DFT results

| Crystal | Space group | System | Theory | Remark | top zone-centre optical mode [cm-1] | observed |
|---|---|---|---|---|---|---|
| hexagonal-diamond Ge | - | - | PET-OMat-S (machine-learned potential) | without LO-TO splitting | 277 | highest zone-centre phonon 299 cm⁻¹ (4-layer polytype, powder, Raman) |
| BiScSe2Te | R3m | - | PBE+D3(BJ) | without LO-TO splitting | 247 | - |
| ordered Pt2Ge0.5Si0.5 | P-6, no. 174 | - | MACE-MPA-0 (machine-learned potential) | without LO-TO splitting | 334 | - |
| Pb3Zr2O7 | I4/mmm, no. 139 | - | SevenNet-l3i5 (machine-learned potential) | without LO-TO splitting | 665 | - |
| Fe2Co3Ni2 | I4mm, no. 107 | - | PET-OMat-S (machine-learned potential) | without LO-TO splitting | 297 | - |
| CdZn2Se3 | P3m1, no. 156 | +1.5% uniaxial strain along [11-20] | DFT-PBE | without LO-TO splitting | 225 | - |
| PdPtNi6 | P4/mmm, no. 123 | - | EAM (force field) | without LO-TO splitting | 285 | - |
| InOF | Fddd, no. 70 | +6.75% shear strain between [100] and [010] | DFT-PBEsol | without LO-TO splitting | 616 | - |
| wurtzite InAs | P63mc | +3% biaxial strain in the (0001) plane, other dimensions held | GFN1-xTB (tight binding) | without LO-TO splitting | 212 | InAs (P63mc): highest zone-centre phonon 217.2 cm⁻¹ (nanostructure, 78 K, Raman scattering) |
| ordered Cd0.5Hg0.5S0.5Te0.5 | R3m, no. 160 | - | MACE-MPA-0 (machine-learned potential) | without LO-TO splitting | 222 | - |
| zinc-blende HgSe | - | +2.4% biaxial strain in the (001) plane | DFT-r2SCAN | doubtful: differences from other cells or methods may come from unequal k-meshes, smearings or other settings; without LO-TO splitting | 115 | unstrained HgSe (F-43m): highest zone-centre phonon 133 cm⁻¹ (90 K, Raman scattering) |
| FeMnF4 | Cmmm | - | SevenNet-0 (machine-learned potential) | without LO-TO splitting | 417 | - |
| α-GeTe | - | - | DFT-r2SCAN | without LO-TO splitting | 156 | highest zone-centre phonon 140 cm⁻¹ (rhombohedral, A1 mode, Raman) |
| L10 NiFe | P4/mmm, no. 123 | at 6 GPa | DFT-PBEsol | without LO-TO splitting | 316 | - |
| Ag3Cu4Al3 | P3m1, no. 156 | - | PET-MAD-S 1.6 (machine-learned potential) | without LO-TO splitting | 317 | - |
| Bi4O3S3 | C2, no. 5 | - | MACE-MPA-0+D3(BJ) (machine-learned potential) | without LO-TO splitting | 391 | - |
| NaBaF3 | Pm-3m, no. 221 | - | PET-MAD-S 1.6 (machine-learned potential) | without LO-TO splitting | 491 | - |
| purple plague (AuAl2) | Fm-3m, no. 225 | +1% uniaxial strain along [111] | DFT (LDA) | without LO-TO splitting | 270 | - |
| NbOI2 | C2, no. 5 | -3% uniaxial strain along [001], other dimensions held | MACE-MPA-0+D3(BJ) (machine-learned potential) | without LO-TO splitting | 468 | unstrained NbOI2 (C2): highest zone-centre phonon 612 cm⁻¹ (Raman) |
| ZrWC2 | P-6m2 | - | DFT-PBEsol | without LO-TO splitting | 697 | - |
| ZnGeTi2O6 | R3 | - | DFT-PBE | without LO-TO splitting | 647 | - |
| Ru2Co3Cu5 | P-6m2, no. 187 | - | PET-OMat-S (machine-learned potential) | without LO-TO splitting | 275 | - |
| ordered In0.875Ga0.125Te0.125Se0.875 | P3m1, no. 156 | - | PET-MAD-S 1.6+D3(BJ) (machine-learned potential) | without LO-TO splitting | 255 | - |
| HfTiO4 | P21212 | +1.5% shear strain between [100] and [010] | DFT-PBEsol | without LO-TO splitting | 792 | - |